DFT results

With r²SCAN, we obtain for BaSr3Ca2Mo2O12 (No. 115) (remark: doubtful) a direction-averaged hole mass mh (harmonic mean) of 1.644 m_e.
With GGA-PBEsol, we obtain for the (001) facet of α-elemental gallium (slab thickness = 11.2 Å) an average DOS within approximately ±0.2 eV of the Fermi level of 0.265 states/eV per atom.
Calculations on MgGa2P2 (No. 194) with GGA-PBE yield an a-axis lattice constant of 3.767 Å and a lattice parameter c of 16.02 Å.
In the lab, MoSSe (P3m1) shows an optical gap of 1.78 eV (film, 1 layer, 0 K, photoluminescence of the neutral exciton). Calculations on MoSSe (No. 187) with PBEsol0 yield a computed maximum bandgap in the neighbourhood of the Fermi energy of 1.914 eV and a computed HOMO-LUMO gap of 1.914 eV.